Relaxed structures from a DFT study of interstitial Pd in Y3Al5O12 (Ia-3d)

They can include metastable forms and reference structures, such as a clean host or a free molecule. Learned potentials proposed many of the starting structures, and made any amorphous part.

A periodic cell (Al20O48PdY12), relaxed in r2SCAN with forces of up to 0.35 eV/Å left:
81
Lattice="6.0052 6.0052 -6.0052 6.0052 6.0052 6.0052 6.0052 -6.0052 -6.0052" pbc="T T T"
Al 11.983 0.014 -11.973
O 11.638 0.623 -10.188
Al 9.025 2.997 -8.98
Al 8.96 -2.914 -8.907
Al 10.531 0.067 -8.936
O 13.258 2.392 -8.611
O 9.353 1.241 -8.347
Al 12.025 2.966 -7.471
O 8.4 3.401 -7.231
O 7.737 -0.352 -6.617
O 12.554 4.246 -6.396
O 6.587 -4.232 -6.33
O 11.293 1.787 -6.349
Al 8.928 -1.5 -5.996
Y 8.959 1.522 -5.996
Y 14.974 4.426 -5.973
Al 9.019 4.514 -6.019
Al 6.075 -0.097 -5.896
Al 11.787 -0.027 -5.932
O 6.562 1.795 -5.676
O 10.101 -0.368 -5.378
O 7.791 5.631 -5.419
O 13.799 6.358 -5.405
O 8.361 -2.634 -4.788
O 9.579 3.334 -4.842
Al 5.957 2.986 -4.503
O 14.177 3.031 -4.522
Y 6.001 -3.034 -4.443
Y 11.921 3.12 -4.435
O 6.426 -0.65 -4.16
O 11.699 5.451 -4.248
O 12.223 0.57 -4.14
O 9.395 7.244 -3.666
O 8.604 1.216 -3.587
O 15.402 4.869 -3.477
O 4.738 2.423 -3.354
O 7.188 3.564 -3.373
O 13.206 8.393 -3.366
Y 7.536 5.916 -3.104
Al 10.479 5.962 -3.141
Al 9.024 -2.96 -3.043
Y 4.486 0.043 -3.001
Al 7.502 -0.004 -2.952
Al 8.99 2.966 -3.012
Y 13.523 5.997 -2.995
Y 10.458 0.018 -2.913
O 9.465 4.665 -2.667
O 4.792 -2.415 -2.61
O 10.768 2.346 -2.588
O 13.14 3.721 -2.45
O 8.62 -1.219 -2.372
O 2.589 1.258 -2.379
O 6.356 0.647 -1.791
O 5.685 5.468 -1.731
O 11.358 6.609 -1.716
Y 6.003 3.032 -1.505
Y 12.106 9.19 -1.531
Al 11.94 2.983 -1.432
O 9.847 8.797 -1.332
O 8.395 2.65 -1.179
O 3.606 3.397 -1.169
O 8.437 6.174 -1.15
Al 9.866 7.173 -0.749
O 4.207 -0.332 -0.595
O 10.214 0.356 -0.579
O 11.368 4.18 -0.28
Al 6.02 0.023 -0.028
Y 2.98 1.512 -0.008
Al 9.002 1.484 0.017
Y 8.989 4.48 0.114
O 5.423 1.814 0.349
O 6.599 4.28 0.374
Pd 7.868 7.355 0.396
O 11.41 10.25 0.41
O 10.383 6.298 0.693
O 9.595 2.587 1.265
Al 6.008 3.02 1.486
O 8.617 4.794 2.434
O 4.811 3.69 2.567
Al 7.481 6.045 2.997
O 6.379 5.432 4.249

A periodic cell (Al20O48PdY12, charge +4), relaxed in r2SCAN with forces of up to 0.30 eV/Å left:
81
Lattice="6.0052 6.0052 -6.0052 6.0052 6.0052 6.0052 6.0052 -6.0052 -6.0052" pbc="T T T"
O 11.655 0.586 -10.184
Al 10.567 -0.033 -8.965
Al 9.044 3.013 -8.951
Al 14.908 3.016 -8.98
O 13.174 2.384 -8.615
O 9.444 1.208 -8.372
Al 11.973 2.985 -7.493
O 8.439 3.365 -7.182
O 7.743 -0.354 -6.608
O 11.38 1.757 -6.377
O 12.612 4.171 -6.347
O 6.656 -4.332 -6.238
Al 8.975 -1.507 -6.005
Al 11.988 -0.013 -6.02
Y 9.03 1.492 -5.975
Y 15.044 4.476 -5.995
Al 6.063 0.037 -5.852
Al 9.043 4.484 -5.942
Al 5.997 5.936 -5.922
O 6.597 1.789 -5.641
O 10.215 -0.411 -5.389
O 7.789 5.566 -5.361
O 13.788 6.33 -5.376
O 8.327 -2.601 -4.79
O 14.433 2.614 -4.755
O 9.615 3.327 -4.725
Y 12.088 2.851 -4.58
Al 5.989 2.979 -4.475
Y 5.975 -3.052 -4.421
O 6.349 -0.621 -4.166
O 12.315 0.602 -4.171
O 11.521 5.364 -4.211
Al 10.873 6.954 -3.687
O 9.22 7.295 -3.68
O 8.673 1.171 -3.55
O 15.42 4.762 -3.565
O 4.804 2.328 -3.344
O 7.183 3.571 -3.326
O 13.247 8.386 -3.308
Y 10.473 -0.148 -3.019
Y 4.463 -0.009 -2.971
Al 7.494 -0.013 -2.958
Al 8.89 2.934 -2.996
Al 3.111 2.984 -3.017
Y 7.533 6.008 -2.976
Y 13.7 6.076 -3.024
O 4.78 -2.363 -2.604
O 10.835 2.624 -2.572
O 13.124 3.749 -2.573
O 8.606 -1.248 -2.365
O 2.511 1.285 -2.378
Pd 11.181 4.644 -2.379
O 9.263 4.731 -2.282
O 11.586 6.584 -2.033
O 6.359 0.617 -1.75
O 5.664 5.346 -1.756
Y 6.006 2.995 -1.48
Al 12.201 2.748 -1.42
Y 12.078 9.109 -1.423
O 8.362 2.598 -1.178
O 3.595 3.337 -1.198
O 9.618 8.624 -1.219
O 4.226 -0.34 -0.569
O 10.241 0.375 -0.612
O 11.408 4.153 -0.458
O 7.77 6.382 -0.545
Al 6.052 -0.085 -0.085
Y 2.907 1.483 -0.011
Al 9.015 1.48 0.023
Al 9.036 7.483 -0.008
Y 8.915 4.491 0.092
O 6.618 4.222 0.37
O 11.376 10.205 0.423
O 10.262 6.322 0.557
O 5.407 1.685 0.713
O 9.604 2.625 1.25
Al 6.117 3.113 1.565
O 8.602 4.794 2.432
O 4.802 3.492 2.67
Al 7.472 6.001 3.027
O 6.348 5.374 4.24

A periodic cell (Al20O48PdY12, charge +3, atomic moments summing to 1 μB), relaxed in r2SCAN with forces of up to 0.20 eV/Å left:
81
Lattice="6.0052 6.0052 -6.0052 6.0052 6.0052 6.0052 6.0052 -6.0052 -6.0052" pbc="T T T"
O 11.628 0.596 -10.235
Al 10.471 0.009 -9.03
Al 9.041 -2.912 -8.934
O 13.226 2.417 -8.656
O 9.347 1.237 -8.413
Al 12.012 3.029 -7.53
O 8.411 3.635 -7.263
O 7.778 -0.347 -6.664
O 6.563 -4.227 -6.362
O 11.352 1.819 -6.436
O 12.624 4.23 -6.373
Al 11.903 0.007 -6.089
Al 8.975 -1.472 -6.022
Al 6.054 -0.008 -6.018
Y 8.991 1.508 -6.022
Y 14.978 4.566 -6.039
Al 9.159 4.518 -5.877
O 6.577 1.799 -5.669
O 7.817 5.653 -5.713
O 10.177 -0.332 -5.442
O 13.78 6.396 -5.356
O 14.353 2.512 -4.872
O 8.363 -2.592 -4.81
O 9.632 3.33 -4.763
Y 6.01 -2.993 -4.533
Al 5.96 2.997 -4.509
Y 11.936 3.042 -4.511
O 12.224 0.695 -4.321
O 6.384 -0.572 -4.24
O 11.611 5.408 -4.211
O 8.638 1.234 -3.66
O 15.333 4.796 -3.623
O 9.329 7.212 -3.632
O 4.734 2.386 -3.358
O 7.203 3.628 -3.419
O 13.214 8.425 -3.334
Al 8.984 -2.931 -3.067
Al 7.542 0.026 -3.031
Y 10.528 0.017 -3.019
Al 8.982 2.969 -3.011
Y 7.457 6.014 -3.021
Al 10.473 6.008 -3.016
Y 13.46 6.02 -3.003
Y 4.65 -0.032 -2.917
O 4.774 -2.382 -2.669
O 13.249 3.535 -2.662
O 10.768 2.417 -2.618
O 8.642 -1.187 -2.417
O 9.33 4.791 -2.434
O 2.643 1.037 -2.218
Al 1.88 -0.613 -1.849
O 6.426 0.62 -1.786
O 5.604 5.402 -1.823
O 11.532 6.617 -1.746
Y 6.013 3.019 -1.509
Al 12.012 2.981 -1.511
Y 11.896 8.989 -1.521
O 9.634 8.742 -1.312
O 8.364 2.623 -1.247
O 3.605 3.383 -1.196
O 7.799 6.398 -0.668
O 4.283 -0.362 -0.587
O 10.15 0.387 -0.595
O 11.408 4.246 -0.393
Al 9.081 7.543 -0.264
Y 9.058 4.456 -0.171
Al 6.045 0.031 0.018
Al 11.877 0.022 0.013
Al 8.955 1.519 -0.003
Y 3.082 1.575 0.089
O 6.635 4.272 0.337
O 5.434 1.817 0.365
O 11.323 10.22 0.402
O 10.109 6.408 0.684
O 9.571 2.686 1.18
Al 6.038 3.058 1.488
Pd 8.17 6.587 1.721
O 4.766 3.621 2.559
O 8.534 4.809 2.555
Al 9.019 2.948 2.947
O 6.188 5.321 4.276

A periodic cell (Al20O48PdY12, charge +2), relaxed in r2SCAN with forces of up to 0.43 eV/Å left:
81
Lattice="6.0052 6.0052 -6.0052 6.0052 6.0052 6.0052 6.0052 -6.0052 -6.0052" pbc="T T T"
O 11.632 0.594 -10.234
Al 10.516 0.011 -9.003
O 13.258 2.366 -8.633
O 9.421 1.242 -8.336
Al 12.061 2.938 -7.467
O 8.357 3.386 -7.211
O 7.813 -0.378 -6.605
O 6.601 -4.223 -6.363
O 11.418 1.731 -6.352
O 12.603 4.121 -6.315
Y 9.055 1.489 -6.086
Al 9.031 -1.504 -5.993
Al 8.984 4.499 -5.977
Al 11.909 5.873 -5.983
Al 6.027 6.028 -5.976
Y 15.074 4.391 -5.943
O 13.694 6.113 -5.684
O 6.644 1.765 -5.613
O 7.793 5.651 -5.397
O 10.209 -0.354 -5.343
O 8.461 -2.609 -4.753
O 14.436 2.577 -4.76
O 9.569 3.308 -4.801
Y 6.084 -2.998 -4.508
Al 6.009 2.993 -4.513
Y 12.028 2.952 -4.49
O 6.332 -0.682 -4.305
O 12.416 0.601 -4.197
O 11.657 5.374 -4.18
O 15.393 4.772 -3.582
O 9.406 7.211 -3.632
O 13.452 8.288 -3.614
O 4.806 2.381 -3.365
O 7.211 3.652 -3.423
Al 7.507 -0.259 -3.168
O 8.625 1.124 -3.246
Y 10.579 -0.064 -3.081
Y 4.504 0.017 -3.018
Al 3.006 2.971 -2.979
Al 9.009 3.093 -3.028
Y 7.522 6.014 -2.997
Al 10.528 6.019 -2.993
Al 9.068 8.937 -2.984
Al 3.144 -2.854 -2.864
Y 13.508 5.865 -2.882
O 10.77 2.382 -2.65
O 13.232 3.562 -2.621
O 4.873 -2.289 -2.468
O 8.698 -1.287 -2.383
O 9.392 4.812 -2.412
O 2.66 1.23 -2.336
O 6.557 0.503 -1.835
O 5.634 5.412 -1.777
O 11.675 6.659 -1.8
Al 11.98 2.971 -1.505
Y 5.938 3.144 -1.533
Y 12.039 9 -1.483
Al 8.304 1.014 -1.27
O 8.259 2.756 -1.299
O 3.616 3.387 -1.204
O 9.652 8.586 -1.198
O 4.2 -0.387 -0.592
O 9.978 0.509 -0.577
O 7.807 6.346 -0.605
O 11.42 4.238 -0.446
Y 3.025 1.503 0.009
Y 9.036 4.463 -0.002
Al 6.047 6 0.017
Al 11.987 5.993 -0.033
Al 9.018 7.457 0.013
O 5.457 1.739 0.286
O 11.399 10.223 0.343
O 6.593 4.232 0.381
O 10.237 6.347 0.613
Pd 8.861 1.47 1.011
Al 6.065 2.938 1.438
O 9.922 3.006 1.46
O 8.628 4.838 2.51
O 4.901 3.511 2.642
Al 7.511 6.051 3.074
O 6.314 5.448 4.253

A periodic cell (Al20O48PdY12, charge +1, atomic moments summing to 1 μB), relaxed in r2SCAN with forces of up to 0.16 eV/Å left:
81
Lattice="6.0052 6.0052 -6.0052 6.0052 6.0052 6.0052 6.0052 -6.0052 -6.0052" pbc="T T T"
O 11.62 0.573 -10.231
Al 8.992 -3.002 -8.969
Al 10.509 -0.024 -9.001
O 13.152 2.348 -8.742
O 9.387 1.203 -8.414
Al 12.008 2.983 -7.539
O 8.529 3.387 -7.237
O 7.845 -0.386 -6.571
O 6.608 -4.221 -6.362
O 11.405 1.773 -6.394
O 12.619 4.204 -6.432
Al 9.04 -1.522 -5.994
Al 6.083 -0.121 -5.995
Y 9.043 1.48 -6.019
Al 9.063 4.515 -5.993
Y 14.994 4.541 -5.956
O 6.595 1.78 -5.755
O 10.234 -0.386 -5.371
O 7.788 5.601 -5.423
O 13.782 6.376 -5.416
O 8.414 -2.653 -4.797
O 9.621 3.378 -4.783
O 14.328 2.658 -4.686
Al 5.96 2.957 -4.553
Y 5.948 -3.053 -4.52
Y 12.005 2.991 -4.512
O 11.672 5.311 -4.337
O 6.351 -0.591 -4.226
O 12.385 0.611 -4.239
O 8.621 1.23 -3.654
O 15.386 4.773 -3.606
O 9.413 7.128 -3.619
O 4.763 2.375 -3.398
O 7.176 3.564 -3.417
O 13.226 8.375 -3.353
Al 10.493 5.741 -3.159
Y 13.548 5.981 -3.063
Al 3.045 -3.026 -3.04
Al 8.871 -2.903 -3.029
Y 4.488 -0.012 -3.001
Al 7.481 0.04 -3.033
Y 10.49 0.032 -3.005
Al 8.958 2.967 -3.021
Y 7.48 5.977 -3.013
O 4.788 -2.399 -2.665
O 10.781 2.392 -2.633
O 13.213 3.608 -2.594
O 8.616 -1.154 -2.455
O 2.644 1.22 -2.383
O 9.302 4.709 -2.419
O 11.746 6.04 -1.87
O 6.358 0.62 -1.809
O 5.618 5.364 -1.787
Y 5.986 2.986 -1.509
Al 11.991 2.997 -1.488
Pd 10.528 7.543 -1.53
Y 12.371 9.365 -1.507
O 8.365 2.611 -1.23
O 3.621 3.358 -1.208
O 9.019 8.748 -1.15
O 4.223 -0.358 -0.635
O 10.211 0.377 -0.613
O 7.716 6.298 -0.594
O 11.354 4.148 -0.296
Al 6.007 -0.018 -0.054
Al 11.986 0.041 0.019
Y 2.992 1.489 -0.02
Al 8.984 1.497 -0.024
Y 8.987 4.479 -0.012
Al 5.97 5.954 0.005
Al 8.758 7.488 0.137
O 11.376 10.221 0.333
O 5.379 1.758 0.38
O 6.568 4.173 0.397
O 10.148 6.413 0.587
O 9.581 2.611 1.203
Al 5.959 2.958 1.533
O 8.607 4.785 2.399
O 4.781 3.591 2.735
Al 7.52 6.058 2.973
O 6.392 5.522 4.217

A periodic cell (Al20O48PdY12, charge +1, atomic moments summing to 1 μB), relaxed in r2SCAN with forces of up to 0.20 eV/Å left:
81
Lattice="6.0052 6.0052 -6.0052 6.0052 6.0052 6.0052 6.0052 -6.0052 -6.0052" pbc="T T T"
O 11.645 0.615 -10.261
Al 10.507 -0.044 -9.116
O 13.243 2.417 -8.701
O 9.36 1.214 -8.642
Al 12.114 3.071 -7.547
O 8.338 3.403 -7.278
O 7.771 -0.371 -6.758
Y 9.524 1.683 -6.551
O 6.59 -4.193 -6.384
O 11.646 1.811 -6.407
O 12.625 4.285 -6.403
Al 9.019 -1.498 -6.077
Al 8.938 4.491 -5.993
Y 15.029 4.502 -5.99
Al 11.937 6.031 -5.968
O 6.374 1.757 -5.656
O 10.219 -0.31 -5.479
O 7.751 5.635 -5.397
O 13.776 6.399 -5.409
Pd 8.064 0.57 -4.91
O 9.601 3.281 -4.857
O 8.412 -2.587 -4.825
O 14.375 2.623 -4.805
Y 5.969 -2.998 -4.516
Al 5.937 3.017 -4.504
Y 12.024 3.023 -4.492
O 12.343 0.606 -4.221
O 11.606 5.381 -4.242
O 6.295 -0.723 -3.988
O 15.355 4.764 -3.644
O 9.344 7.234 -3.647
O 4.752 2.389 -3.367
O 7.192 3.595 -3.401
O 13.192 8.427 -3.406
O 8.554 1.223 -3.081
Al 10.461 6.013 -3.065
Y 13.475 6.017 -3.079
Y 4.435 0.016 -2.972
Y 10.482 0.027 -2.959
Al 8.983 3.033 -2.964
Al 14.987 2.994 -3.016
Y 7.484 6.018 -3.019
Al 7.409 -0.12 -2.684
O 10.785 2.437 -2.645
O 13.214 3.626 -2.649
O 4.73 -2.485 -2.547
O 2.581 1.227 -2.398
O 9.351 4.799 -2.448
O 8.649 -1.276 -2.309
O 11.588 6.629 -1.871
O 5.587 5.447 -1.813
O 6.234 0.654 -1.684
Y 5.984 3.003 -1.499
Al 12.003 3.025 -1.513
Y 11.983 9.028 -1.518
O 3.606 3.364 -1.25
O 9.612 8.616 -1.219
O 8.351 2.726 -1.148
O 4.154 -0.382 -0.577
O 10.203 0.4 -0.6
O 7.801 6.351 -0.637
O 11.396 4.251 -0.387
Al 11.822 6.026 -0.154
Al 11.991 0.02 -0.015
Y 2.961 1.508 -0.009
Al 8.981 1.533 -0.008
Y 8.968 4.518 -0.008
Al 6.068 5.99 -0.001
Al 8.984 7.505 -0.012
O 5.336 1.807 0.403
O 6.567 4.235 0.363
O 11.381 10.243 0.362
O 10.172 6.351 0.606
O 9.618 2.685 1.181
Al 5.958 3.03 1.495
O 8.604 4.815 2.372
O 4.762 3.648 2.631
Al 8.947 3.054 2.895
Al 3.007 3.002 2.981
Al 7.468 6.018 2.998
O 6.34 5.419 4.214

A periodic cell (Al20O48PdY12), relaxed in r2SCAN with forces of up to 0.38 eV/Å left:
81
Lattice="6.0052 6.0052 -6.0052 6.0052 6.0052 6.0052 6.0052 -6.0052 -6.0052" pbc="T T T"
O 11.796 0.869 -10.321
Al 10.172 0.891 -9.735
Al 8.901 3.1 -8.881
Pd 10.359 -1.131 -8.624
O 13.251 2.429 -8.585
O 9.297 1.403 -8.294
Al 11.99 2.979 -7.494
O 8.349 3.448 -7.147
O 7.793 -0.367 -6.556
O 6.69 -4.177 -6.426
O 12.568 4.208 -6.363
O 11.428 1.758 -6.345
Y 14.926 4.558 -6.095
Al 9.045 -1.502 -5.997
Al 5.995 0.044 -5.961
Y 9.045 1.509 -5.985
Al 8.998 4.521 -5.938
O 6.587 1.816 -5.592
O 10.262 -0.388 -5.369
O 7.784 5.641 -5.357
O 9.65 3.377 -4.777
O 8.436 -2.607 -4.746
O 14.469 2.705 -4.717
Y 6.19 -2.881 -4.527
Y 12.032 3.022 -4.492
Al 5.964 3.041 -4.444
O 6.401 -0.584 -4.213
O 12.401 0.626 -4.16
O 11.657 5.416 -4.168
O 15.178 5.48 -4.151
O 8.674 1.23 -3.58
O 9.362 7.234 -3.568
O 7.248 3.57 -3.374
O 4.782 2.307 -3.326
O 13.185 8.388 -3.272
Y 4.519 -0.023 -2.98
Al 7.515 0.036 -3.001
Y 10.517 0 -2.997
Al 9.03 3.043 -3.011
Y 7.426 5.988 -2.953
Al 10.492 6.023 -2.97
Al 2.969 2.801 -2.911
Y 13.486 6.006 -2.865
Al 9.022 9.001 -2.95
O 4.794 -2.426 -2.664
O 10.819 2.443 -2.634
O 13.281 3.619 -2.611
O 8.63 -1.195 -2.403
O 2.627 1.117 -2.359
O 9.359 4.817 -2.386
O 6.33 0.592 -1.828
O 11.593 6.617 -1.721
Al 12.023 3.029 -1.496
O 6.021 5.189 -1.511
Y 6.117 2.936 -1.42
Y 11.973 9.025 -1.426
O 8.453 2.714 -1.226
O 9.624 8.657 -1.164
O 3.569 3.239 -1.122
O 10.248 0.412 -0.653
O 4.212 -0.384 -0.571
O 7.865 6.417 -0.466
O 11.39 4.224 -0.346
Al 8.964 1.489 -0.121
Al 0.037 0.038 -0.023
Al 5.96 0.004 0.003
Y 8.999 4.542 0.024
Y 3.017 1.47 0.103
Al 6.087 5.978 0.111
Al 9.068 7.55 0.087
O 7.659 0.48 0.335
O 5.343 1.785 0.428
O 11.398 10.276 0.414
O 6.72 4.156 0.563
O 10.243 6.374 0.679
O 9.605 2.377 1.303
Al 5.983 2.955 1.583
O 8.65 4.759 2.406
O 4.774 3.608 2.692
Al 7.501 5.948 3.026
O 6.37 5.382 4.236

A periodic cell (Al20O48PdY12), relaxed in r2SCAN with forces of up to 0.31 eV/Å left:
81
Lattice="6.0052 6.0052 -6.0052 6.0052 6.0052 6.0052 6.0052 -6.0052 -6.0052" pbc="T T T"
O 11.808 0.78 -10.311
Al 10.579 0.471 -9.133
O 13.266 2.403 -8.602
Pd 9.964 -1.687 -8.458
O 9.325 1.361 -8.32
O 11.66 -0.209 -7.853
Al 12.033 2.998 -7.506
O 8.371 3.426 -7.235
O 7.8 -0.423 -6.575
O 6.683 -4.226 -6.443
O 12.632 4.206 -6.379
O 11.391 1.844 -6.334
Y 15.025 4.521 -6.075
Al 12.017 0.038 -6.032
Y 8.981 1.502 -6.021
Al 8.996 4.494 -6.007
Al 12.025 5.948 -5.991
Al 9.048 -1.506 -5.913
O 6.624 1.776 -5.655
O 13.757 6.384 -5.515
O 10.232 -0.315 -5.371
O 7.796 5.609 -5.391
O 14.387 2.579 -4.906
O 9.571 3.359 -4.789
O 8.37 -2.639 -4.733
Y 6.092 -2.965 -4.551
Al 5.987 2.964 -4.497
Y 11.924 3.026 -4.534
O 6.381 -0.621 -4.238
O 12.409 0.58 -4.227
O 11.67 5.332 -4.194
O 15.489 5.427 -4.079
O 8.616 1.207 -3.607
O 9.402 7.194 -3.59
O 4.803 2.16 -3.429
O 13.221 8.418 -3.393
O 7.183 3.576 -3.33
Y 4.521 -0.104 -3.007
Al 7.515 -0.03 -3.026
Y 10.515 0.009 -3.019
Al 8.998 2.983 -3.006
Y 7.525 5.977 -3.005
Al 10.542 5.972 -2.995
Y 13.578 6.007 -3.038
Al 9.027 8.997 -2.99
O 4.821 -2.429 -2.661
O 10.772 2.372 -2.658
O 13.213 3.467 -2.715
O 8.66 -1.217 -2.408
O 2.617 1.055 -2.366
O 9.392 4.762 -2.405
O 6.369 0.521 -1.805
O 11.679 6.593 -1.803
Y 6.112 2.754 -1.464
Al 12.001 2.956 -1.534
Y 12.015 8.995 -1.51
O 8.442 2.597 -1.216
O 9.668 8.624 -1.241
O 3.911 3.225 -0.78
O 4.237 -0.414 -0.588
O 10.265 0.377 -0.65
O 7.822 6.333 -0.615
O 11.416 4.187 -0.412
Al 9.052 7.458 -0.083
Al 0.03 0.002 -0.028
Al 9.039 1.462 0.008
Y 9.014 4.468 -0.021
Al 12.025 5.987 -0.026
Y 3.049 1.444 0.109
O 6.578 4.189 0.284
O 11.428 10.21 0.379
O 5.459 1.665 0.455
O 10.239 6.323 0.557
O 9.632 2.579 1.233
Al 5.994 2.993 1.475
O 8.636 4.744 2.338
O 4.787 3.607 2.601
Al 8.785 8.6 2.813
Al 8.976 3.034 2.999
Al 7.478 5.891 2.983
O 6.354 5.349 4.203

A periodic cell (Al20O48PdY12, charge +1, atomic moments summing to 1 μB), relaxed in r2SCAN with forces of up to 0.19 eV/Å left:
81
Lattice="6.0052 6.0052 -6.0052 6.0052 6.0052 6.0052 6.0052 -6.0052 -6.0052" pbc="T T T"
O 11.776 0.047 -10.129
Al 8.984 -3.017 -8.975
Al 10.52 -0.237 -8.84
O 13.254 2.394 -8.648
O 9.438 1.147 -8.383
Al 11.991 2.978 -7.529
O 8.439 3.371 -7.202
O 7.814 -0.383 -6.576
O 11.413 1.779 -6.375
O 12.598 4.193 -6.393
O 6.622 -4.204 -6.245
Al 9.091 -1.468 -6.008
Y 9.022 1.51 -5.979
Al 9.068 4.501 -6.007
Y 15.016 4.497 -5.983
Al 6.114 5.9 -6.006
Al 12.001 5.975 -5.999
O 6.636 1.805 -5.638
O 10.256 -0.335 -5.36
O 7.873 5.636 -5.43
O 13.747 6.318 -5.401
O 8.558 -2.594 -4.762
O 14.4 2.635 -4.763
O 9.654 3.377 -4.787
Pd 4.56 -4.448 -4.479
Y 6.393 -2.624 -4.49
Al 6.012 3.018 -4.505
Y 12.02 3.006 -4.483
O 6.418 -0.46 -4.205
O 12.393 0.641 -4.185
O 11.647 5.386 -4.208
O 8.678 1.239 -3.611
O 15.335 4.732 -3.571
O 9.414 7.23 -3.588
O 4.803 2.413 -3.36
O 7.235 3.63 -3.4
O 13.18 8.372 -3.266
Y 10.528 0.009 -2.995
Y 4.505 0.054 -2.991
Al 7.545 0.076 -2.961
Al 9.019 3.024 -3.03
Al 10.533 6.002 -2.999
Y 13.508 5.998 -2.982
Al 9.079 9.004 -2.955
Y 7.574 6.005 -2.932
O 4.808 -2.398 -2.728
O 10.793 2.396 -2.595
O 13.207 3.587 -2.578
O 8.634 -1.197 -2.389
O 9.406 4.794 -2.387
O 2.642 1.249 -2.339
O 6.403 0.632 -1.756
O 11.645 6.598 -1.77
O 5.695 5.336 -1.658
Y 6.025 3.016 -1.482
Y 11.984 8.975 -1.482
Al 11.992 2.978 -1.442
O 8.347 2.681 -1.308
O 3.642 3.396 -1.208
O 9.608 8.638 -1.193
O 4.256 -0.367 -0.626
O 10.173 0.427 -0.574
O 7.805 6.398 -0.578
O 11.403 4.238 -0.322
Al 8.78 1.504 -0.127
Y 3.061 1.499 0.026
Y 9.016 4.564 -0.036
Al 12.013 6.068 -0.009
Al 9.012 7.525 0.035
Al 6.035 6.009 0.065
O 11.382 10.171 0.303
O 5.423 1.794 0.396
O 6.64 4.226 0.436
O 10.238 6.404 0.625
O 9.054 2.762 1.16
Al 6.029 3.004 1.542
O 8.644 4.866 2.467
O 4.815 3.628 2.674
Al 8.903 3.112 3.041
Al 7.51 6.062 3.044
O 6.379 5.431 4.238
